{"compound": "MnP-type FeAs", "space_group": "Pnma", "system": "(001) slab, film thickness 5.9 Å", "method": "PBEsol", "remark": "not the ground state", "net magnetic moment [μB/atom]": 0.74}
{"compound": "CaMnCl₆", "space_group": "C2", "system": "2D form, 1-layer slab", "method": "r2SCAN+rVV10", "net magnetic moment [μB/atom]": 0.38}
{"compound": "CoNiCu₃", "system": "thin (11-20)-oriented layer, thickness ≈ 7 Å, Pt substituted for the outermost Co", "method": "BLYP", "net magnetic moment [μB/atom]": 0.29}
{"compound": "Sr2CuWO6", "space_group": "I4/m", "method": "LDA", "net magnetic moment [μB/atom]": 0.00}
{"compound": "CrPS₄", "space_group": "C2/m", "system": "2D form, 2L", "method": "r2SCAN+rVV10", "net magnetic moment [μB/atom]": 0.50}
{"compound": "Sc₃MnNi₆Cu₆", "space_group": "R3", "method": "PBEsol", "net magnetic moment [μB/atom]": 0.23}
{"compound": "L10 NiFe", "space_group": "P4/mmm", "method": "LDA", "net magnetic moment [μB/atom]": 1.48, "experiment": "NiFe (alloy, Fm-3m): saturation moment per atom = 1.64 μB (magnetic induction)"}
{"compound": "Mn₂VS₄", "space_group": "C2/m", "method": "HSE06", "net magnetic moment [μB/atom]": 1.28}
{"compound": "Hf2TiCrC4", "space_group": "C2/m", "system": "(010) surface, 6.3 Å film", "method": "HSE06", "net magnetic moment [μB/atom]": 0.17}
{"compound": "IrCo₄Al₅", "space_group": "P4/mmm", "system": "(101) slab, film thickness 11.2 Å", "method": "r2SCAN", "net magnetic moment [μB/atom]": 0.27}
{"compound": "W2Mo2Co", "space_group": "Cm", "method": "HSE06", "net magnetic moment [μB/atom]": 0.48}
{"compound": "ordered Fe₆GaSi₀.₅Ge₀.₅", "space_group": "I4/mmm", "method": "r2SCAN", "net magnetic moment [μB/atom]": 1.71}